First-principles data

We ran PET-OMat-S (machine-learned potential) on hexagonal Ni5Lu (P6/mmm) and found that its volume per atom is 13.2 A^3/atom. As measured, it has a volume of 13.39 Å³/atom (diffraction).